First-principles data

formula  space group  method  remark  result  measured
NaNiZr2F11  C2/m  DFT-HSE06  -  calculated Eg^dir 6.55 eV  -
LiPaScSe4  #74  DFT-HSE06  -  calculated Eg^dir 1.74 eV  -
Ra2GdCu2CoO7  Pmmm  r2SCAN+U  -  calculated Eg^dir 0.46 eV; calculated energy gap including spin-orbit interaction 0.42 eV  -
KNaOsBr6  P-31c  DFT-HSE06  -  calculated Eg^dir 1.51 eV  -
copper antimony disulfide  #62  DFT-HSE06  -  calculated Eg^dir 1.52 eV; calculated energy gap including spin-orbit interaction 1.44 eV; calculated direct band gap with SOC 1.45 eV  smallest direct gap 1.6 eV (300 K, optical absorption), band gap 1.5 eV
LaYH2I4  P-6m2  DFT-HSE06  -  calculated Eg^dir 3.69 eV; calculated energy gap including spin-orbit interaction 3.47 eV; calculated direct band gap with SOC 3.55 eV  -
NaO10V4  #2  DFT-HSE06  -  calculated Eg^dir 1.87 eV  -
CCsO5Pu  #194  DFT-HSE06  -  calculated Eg^dir 4.62 eV  -
NaLiCdTe2  P3m1  r2SCAN+rVV10  -  calculated Eg^dir 1.52 eV; calculated energy gap including spin-orbit interaction 1.26 eV  -
AgCuS4  #13  DFT-HSE06  -  calculated Eg^dir 0.83 eV; calculated energy gap including spin-orbit interaction 0.31 eV; calculated direct band gap with SOC 0.83 eV  -
Nb3O9Pr  #14  DFT-HSE06  4f levels left out  calculated Eg^dir 4.52 eV  -
Cd4PoSe3  #25  DFT-HSE06  -  calculated Eg^dir 0.61 eV; calculated energy gap including spin-orbit interaction 0.26 eV; calculated direct band gap with SOC 0.26 eV  -
Ta3NbMoS10  R3m  DFT-HSE06  -  calculated Eg^dir 0.19 eV  -
La2S5Sn  #55  GW (G₀W₀@HSE06)  -  calculated Eg^dir 1.02 eV; Z(VBM) 0.76; QP weight at the CBM 0.80; calculated energy gap including spin-orbit interaction 0.88 eV; calculated direct band gap with SOC 1.02 eV  -
ordered SrSe0.25S0.75  #12  GW (G₀W₀@r2SCAN)  -  calculated Eg^dir 4.58 eV; Z(VBM) 0.79; QP weight at the CBM 0.82; calculated energy gap including spin-orbit interaction 4.15 eV; calculated direct band gap with SOC 4.53 eV  -
CrO6ReSr  #149  DFT-HSE06  -  calculated Eg^dir 2.52 eV; calculated energy gap including spin-orbit interaction 2.43 eV  -
LiGa(SeO3)2  I-42d  DFT-r2SCAN  -  calculated Eg^dir 5.06 eV  -
CaAcAl3O7  P21  DFT-HSE06  -  calculated Eg^dir 5.80 eV; calculated energy gap including spin-orbit interaction 5.67 eV; calculated direct band gap with SOC 5.70 eV  -
Cs3CeY2S6  C2/m  DFT-HSE06  -  calculated Eg^dir 2.78 eV  -
Bi2CaMn2  #11  DFT-HSE06  -  calculated Eg^dir 0.57 eV  -
C18H13ClN2O2  #2  r2SCAN+rVV10  -  calculated Eg^dir 2.02 eV  -
C22H30NiS4  #2  DFT-HSE06  -  calculated Eg^dir 3.18 eV; calculated energy gap including spin-orbit interaction 3.02 eV  -
V2Co2GaSb  I-42d  DFT-r2SCAN  -  calculated Eg^dir 0.75 eV; calculated energy gap including spin-orbit interaction 0.72 eV  -
At2HPr  #160  r2SCAN+rVV10  4f levels left out  calculated Eg^dir 3.13 eV; calculated energy gap including spin-orbit interaction 2.19 eV; calculated direct band gap with SOC 2.49 eV  -
titanium(II) sulfide  #109  DFT-HSE06  -  calculated Eg^dir 0.14 eV; calculated energy gap including spin-orbit interaction 0.00 eV  -
AsNNp2O  #156  DFT-HSE06  -  calculated Eg^dir 1.18 eV  -
C8H26O4Pt2  #2  DFT-HSE06  -  calculated Eg^dir 4.77 eV; calculated energy gap including spin-orbit interaction 4.70 eV; calculated direct band gap with SOC 4.72 eV  -
CaGe3S4  #6  DFT-HSE06  -  calculated Eg^dir 1.13 eV; calculated energy gap including spin-orbit interaction 1.09 eV  -
tetragonal perovskite bismuth cobaltite  -  DFT-HSE06  -  calculated Eg^dir 3.24 eV; calculated energy gap including spin-orbit interaction 2.61 eV  band gap 1.7 eV (tetragonal perovskite, powder, soft X-ray emission and absorption)
Ba2Br2O  #72  DFT-HSE06  -  calculated Eg^dir 4.59 eV; calculated energy gap including spin-orbit interaction 4.41 eV  -
Ca2N2O11Ti6  #8  DFT-HSE06  -  calculated Eg^dir 3.24 eV; calculated energy gap including spin-orbit interaction 2.95 eV  -
CrSe4V  #187  DFT-HSE06  -  calculated Eg^dir 0.57 eV  -